DFT results

Q: What does SevenNet-l3i5 (machine-learned potential) give for Cd₂Pd₅Ni [#139]?
A: The atomic volume is 16 Å³ per atom.

Task: estimate the DFT (PBEsol) result for Al₃Ni₂Cr [#123] (under biaxial strain of +2% in the (001) plane) (remark: not the ground state).
Answer: atomic volume 12 Å³ per atom

Task: estimate the HSE06 hybrid DFT result for NaZn4As3 [R-3m].
Answer: atomic volume 21 Å³ per atom
Measurements on it find a volume of 20.61 Å³/atom (200 K, diffraction).

Task: estimate the PET-OMat-S (machine-learned potential) result for alpha′-InAg₃ [#221] (uniaxial strain ε = +1.2% along [111]).
Answer: atomic volume 19 Å³ per atom
Experiment gives unstrained InAg3 (Pm-3m) a volume of 17.79 Å³/atom (diffraction).

Q: What does r2SCAN meta-GGA give for Sc₄As₂PSe [#123]?
A: The atomic volume is 20 Å³ per atom.

Q: What does r2SCAN meta-GGA give for Cd₃V [#221] (remark: not the ground state)?
A: The atomic volume is 20 Å³ per atom.

Task: estimate the MACE-MPA-0 (machine-learned potential) result for Nb3Ir [Pm-3n] (-2.4% biaxial strain in the (111) plane).
Answer: atomic volume 17 Å³ per atom
Measurements on unstrained Nb3Ir (Pm-3n) find a volume of 16.92 Å³/atom (diffraction).

Task: estimate the r2SCAN meta-GGA result for Ga₆PAs₅ [#5] (uniaxial strain ε = +2% along [100]).
Answer: atomic volume 23 Å³ per atom

Q: What does rev-vdW-DF2 give for selenium [#20] (uniaxial strain ε = +0.5% along [100])?
A: The atomic volume is 28 Å³ per atom.
Measurements on unstrained Se (P21/c) find a volume of 29.25 Å³/atom (150 K, diffraction).

Task: estimate the rev-vdW-DF2 result for GeMoSe₃Te [#6].
Answer: atomic volume 23 Å³ per atom

Q: What does r2SCAN-L give for fluorite-type lanthanum dihydride?
A: The atomic volume is 15 Å³ per atom.
Experiment gives it a volume of 15.09 Å³/atom (diffraction).

Q: What does MACE-MPA-0 (machine-learned potential) give for Pb3Sn2SSe4 [R3m]?
A: The atomic volume is 29 Å³ per atom.

Task: estimate the HSE06 hybrid DFT result for Sn₃GaIn₂Ag₂ [#21] (under biaxial strain of +2% in the (100) plane) (remark: doubtful: it relaxed to a cell whose proportions differ from the given one's by over 8%).
Answer: atomic volume 24 Å³ per atom

Task: estimate the SevenNet-0 (machine-learned potential) result for gadolinium niobate [#15].
Answer: atomic volume 13 Å³ per atom

Q: What does DFT (PBEsol) give for Ge₃SeTe₂ [#59] (under biaxial strain of +2% in the (100) plane)?
A: The atomic volume is 25 Å³ per atom.

Task: estimate the HSE06 hybrid DFT result for Pd₉Co₂Mn [#123].
Answer: atomic volume 15 Å³ per atom

Task: estimate the rVV10 result for IrSnSSe₃ [#6].
Answer: atomic volume 23 Å³ per atom

Q: What does DFT-LDA give for 2H-WSSe [P63mc]?
A: The atomic volume is 18 Å³ per atom.

Task: estimate the MS2 result for Ni3Si [Pm-3m] (+1% biaxial strain in the (110) plane).
Answer: atomic volume 10 Å³ per atom

Task: estimate the WC result for Ca₃SeO₆ [#148].
Answer: atomic volume 12 Å³ per atom

Q: What does PET-MAD-S 1.6 (machine-learned potential) give for MoZr₃C₄ [#139]?
A: The atomic volume is 12 Å³ per atom.

Task: estimate the HSE06 hybrid DFT result for CdMg₂S₂Te [#36] (under biaxial strain of +3% in the (001) plane).
Answer: atomic volume 27 Å³ per atom

Q: What does r2SCAN meta-GGA give for Al₂Ga₂B₃As₇ [#160] (under biaxial strain of -1.5% in the (0001) plane)?
A: The atomic volume is 18 Å³ per atom.

Q: What does HISS+SOC give for Ga₂Sc₃Y₃N₈ [#160]?
A: The atomic volume is 12 Å³ per atom.

Q: What does PET-MAD-S 1.6 (machine-learned potential) give for SnMg₃Se₂Te₂ [#160] (under biaxial strain of +1.2% in the (11-20) plane)?
A: The atomic volume is 25 Å³ per atom.

Q: What does DFT (PBEsol) give for Ag2HgSiS3Te [Cm] (-1% biaxial strain in the (010) plane)?
A: The atomic volume is 23 Å³ per atom.

Q: What does DFT (PBEsol) give for potassium niobate [#99] (under biaxial strain of +1% in the (110) plane)?
A: The atomic volume is 13 Å³ per atom.
As measured, unstrained KNbO3 (P4mm) has a volume of 12.98 Å³/atom (diffraction).

Task: estimate the r2SCAN+D3(BJ)-ATM result for coronene (C₂₄H₁₂) (pressurized to 2 GPa).
Answer: atomic volume 9 Å³ per atom
Measurements on C24H12 (P21/c) at ambient pressure find a volume of 9.85 Å³/atom (diffraction).

Q: What does DFT (PBEsol) give for stannite CdCu₂GeTe₄ (uniaxial strain ε = +2% along [001])?
A: The atomic volume is 28 Å³ per atom.

Task: estimate the vdW-DF2 result for Ni₄PdTi [#216] (uniaxial strain ε = +2.4% along [001]).
Answer: atomic volume 13 Å³ per atom

Task: estimate the r2SCAN meta-GGA result for Ca3SnF2 [Cmcm] (at 1 GPa).
Answer: atomic volume 22 Å³ per atom

Q: What does PET-OMat-S (machine-learned potential) give for Ir₄TiGe₃ [#139]?
A: The atomic volume is 15 Å³ per atom.